Computed values

CuAgNiCo in Pmm2, orthorhombic, uniaxial strain ε = -1% along [001] by LDA => local orbital moment on the most magnetic species 0.114 μ_B, strain-induced change in total energy 0.772 meV/atom, uniaxial stress σ (positive in tension) -1.903 GPa
In₁₂Cr in Im3̄, cubic by SevenNet-l3i5 (machine-learned potential) (remark: not the ground state) => lowest optical phonon frequency at Γ (imaginary shown as negative) 27.92 1/cm
AgSe2O5 in C2/c, -4.5% biaxial strain in the (001) plane, other dimensions held by rev-vdW-DF2 => strain-induced change in total energy 18.34 meV/atom, mean in-plane normal stress in the tension-positive convention -4.726 GPa
Pt₃Mn in P6₃/mmc, hexagonal, fixed MnFe₃ cell by PBEsol+DMFT => computed electronic band gap 0.00 eV
Sb₄SSeTe₄, two-dimensional (2D) nanosheet by r²SCAN (remark: doubtful) => electron affinity (EA) 4.09 eV
RuZrN2 in C2/m by PET-OMat-S (machine-learned potential) => ΔEf -0.79 eV/atom
BiZrEr in P4/nmm, tetragonal, at a pressure of 3 GPa by PBEsol => computed electronic band gap 0.00 eV
IrMn₂ in C2/m, monoclinic by LDA => DOS within ~0.2 eV of EF 0.993 states/eV per atom
hexagonal Laves phase Mn2Co3Ge in P63/mmc, -0.5% biaxial strain in the (11-20) plane by r²SCAN => out-of-plane strain ε⊥ for the (112̄0) orientation 0.338 %
Fe₂Cu₂Sr₃O₅S₂ in I4/mmm, tetragonal, ε_biax = +2% in the (001) plane, all other strains zero by PBEsol => magnetic moment per atom 0.54 μB/atom
Rh2Co in C2/m by PBEsol => mean atomic volume 12.7 Å³ per atom
AlGa₃TeSe₃ in P3m1, trigonal, ε_biax = +1.5% in the (0001) plane by HSE06+D3 => lattice parameter a 3.895 Å, unit-cell edge length c 33.09 Å, crystal density 4.589 g/cm3, average nearest-neighbor distance 2.500 Å, minimum first-shell distance around Al 2.486 Å, longest Al–neighbour distance in the first coordination sphere 2.617 Å
Ni₂LaB₂C in I4/mmm, tetragonal by PBEsol => mean atomic volume 11.4 Å³ per atom
Hf2Nb3MoN6 in Amm2, -3% biaxial strain in the (001) plane by PBEsol => mean atomic volume 10.2 Å³ per atom
Sr₄Li₄AsPBi₂ in P6̄m2, hexagonal by r²SCAN => crystal density 4.761 g/cm3, average nearest-neighbor distance 2.905 Å, lattice parameter a 4.656 Å, unit-cell edge length c 16.76 Å, mean distance between the lithium site and the 3 closest atoms 2.688 Å
ZnSbAs in P3m1, -4.5% biaxial strain in the (0001) plane by LDA => DOS within ~0.2 eV of EF 0.385 states/eV per atom, average Fermi velocity 9.816 10⁵ m/s, strain-induced change in total energy 28.28 meV/atom, mean in-plane normal stress in the tension-positive convention -4.770 GPa
pyrochlore V₂Lu₂O₇, at a pressure of 6 GPa by r²SCAN => spin polarisation of the electronic states near the Fermi level 99.97 %, highest spin moment of any atom 1.005 μ_B [experimental value: V2Lu2O7 (Fd-3m) at ambient pressure: ordered moment 0.95 μB (powder, for V, 5 K, SQUID saturation moment per V)]
Rh in Cmcm by r2SCAN-L => DOS within ~0.2 eV of EF 1.731 states/eV per atom
ZrTeSe in P3̄m1, trigonal by r2SCAN+rVV10 => DOS within ~0.4 eV of EF 0.232 states/eV per atom
AgCuSbO₃ in Pc, monoclinic, at a pressure of 10 GPa by HSE06 => longest Sb–neighbour distance in the first coordination sphere 2.057 Å, dilatation ΔV/V -10.61 %
CrInF6 in R-3 by PBEsol+DMFT => maximum long-time d-shell magnetic moment in the paramagnetic phase 2.938 μ_B, highest instantaneous on-site magnetic moment of the d electrons 3.018 μ_B
CoIn4Cu5 in P3m1 by r²SCAN => ΔEf 0.30 eV/atom
C₂H₈MnN₂O₄Te₂ in P2₁/c, monoclinic, at a pressure of 8 GPa by LDA+U => highest spin moment of any atom 4.559 μ_B
TlErS₂ in R3̄m, rhombohedral by HSE06 => highest spin moment of any atom 2.998 μ_B
Ga₄CuMn₅ in P4/mmm, tetragonal by PET-OMat-S (machine-learned potential) => lowest optical phonon frequency at Γ (imaginary shown as negative) 64.49 1/cm
ScBN₂ in C2/m, monoclinic, uniaxial strain ε = -1% along [100] by PBEsol => computed electronic band gap 0.00 eV
LuNiIn2 in Cmcm by PET-OMat-S (machine-learned potential) => lowest optical phonon frequency at Γ (imaginary shown as negative) 65.69 1/cm
Mo₂Ta in Fd3̄m, cubic, fixed TaCr₂ cell by PET-OMat-S (machine-learned potential) => polycrystalline shear modulus in the Voigt-Reuss-Hill approximation 79.46 GPa, Hill-averaged Young's modulus 226.4 GPa, elastic stiffness c11 581.3 GPa, elastic stiffness c12 459.0 GPa, elastic stiffness c44 94.65 GPa, Poisson's ratio (Hill) 0.424
Mg₅CaSe₆ in C2/m, monoclinic, ε_biax = -0.8% in the (100) plane by PET-MAD-S 1.6 (machine-learned potential) => mean atomic volume 21.2 Å³ per atom
CoI₂, two-dimensional (2D) nanosheet by WC => magnetic moment per atom 0.93 μB/atom
Si2GeSn in Pmm2, +1.5% biaxial strain in the (001) plane by LDA => mean atomic volume 24.0 Å³ per atom
hcp Al in P63/mmc, -0.8% uniaxial strain along [0001] by r²SCAN (remark: doubtful: the k-mesh, or the interpolation on it, may be too coarse) => mean atomic volume 15.9 Å³ per atom [experimental value: unstrained Al (Fm-3m): volume 16.41 Å³/atom (diffraction)]